Simulation summary

tetragonal TaNb3CN3 (space group #99); GGA-PBE; density of states within about 0.4 eV of the Fermi level 0.400 states/eV per atom
orthorhombic NbMo2 intermetallic (space group #69); GGA-PBE; density of states within about 0.2 eV of the Fermi level 0.538 states/eV per atom; mean Fermi velocity 7.783 10⁵ m/s; shear modulus (Hill average) 96.99 GPa; Young's modulus (Hill average) 255.1 GPa; Poisson's ratio (Hill average) 0.315; longitudinal speed of sound in a polycrystal 6.127 km/s
tetragonal TiNiSi2 (titanium nickel silicide) (space group #123), point defect V_{Ni}[0], 32-atom host supercell, chemical potentials taken from the elemental phases; GGA-PBE; defect formation energy 0.97 eV
tetragonal TiAgAl2 intermetallic (space group #123), (110) slab, 4.1 Å slab; GGA-PBEsol; mean distance to the nearest neighbour 2.705 Å; distance between the film's outermost nuclei 2.455 Å; shortest distance between two atoms 2.696 Å
corundum-type In2O3 (space group R-3c); PBEsol+D3(BJ); calculated band gap 0.98 eV; vs lab value: optical gap = 3.7 eV (corundum (α))
trirutile-type magnesium tantalate; HSE06@PBE; calculated band gap 4.84 eV; vs lab value: band gap = 4.28 eV (absorption edge in optical transmission)
half-Heusler YNiBi (space group F-43m); GGA-PBEsol; lattice constant a 6.390 Å; vs lab value: a = 6.412 Å (polycrystal)
monoclinic In2Ga4PSb3As2 (space group #6); LDA; energy of mixing from In2Ga4PAs5 and In2Ga4PSb5 in the Pm structure 26.90 meV/atom
tetragonal lanthanum oxyiodide (space group #129), two-dimensional (2D) nanosheet, layer count 2; LDA; electron affinity 3.08 eV
zinc-blende cadmium oxide; GGA-PBEsol; volume 16.1 Å³/atom; vs lab value: CdO (Fm-3m): volume = 12.94 Å³/atom (diffraction)
TaMoS2Te2 (space group P-6m2), V substituting for Ta, 1 in 4; SevenNet-l3i5 (machine-learned potential) (remark: doubtful: it includes the strain energy of another functional's geometry); substitution energy -0.35 eV
MgZnSe2 (magnesium zinc selenide), (11-20) slab, around 10 angstroms thick, outermost selenium swapped out for tellurium; GGA-PBEsol; mean distance to the nearest neighbour 2.494 Å; height between the outermost atoms 9.315 Å; distance from a replaced site to the nearest atom of the rest of the film 2.552 Å
trigonal MgCd2Te3 (magnesium cadmium telluride) (space group #156), point defect Sb_{Te} (next to 4 Cd), 1-in-12 replacement; HSE (remark: doubtful: a missing or small moment may come from starting with too little spin, or none); net spin moment of the cell 0.000 μB; largest spin moment on one atom 0.000 μB
BiSbS3, point defect Sn_{Bi} in a sheet, 1-in-4 replacement; MACE-MPA-0 (machine-learned potential); substitution energy 0.13 eV
SnO2, (100) film, about 11 Å thick, with Se for the outermost O; GGA-PBEsol; calculated band gap 0.00 eV
trigonal MgZn2Te3 (magnesium zinc telluride) (space group #156), (11-20) slab, 4.4 Å slab; r²SCAN; ionization energy 5.83 eV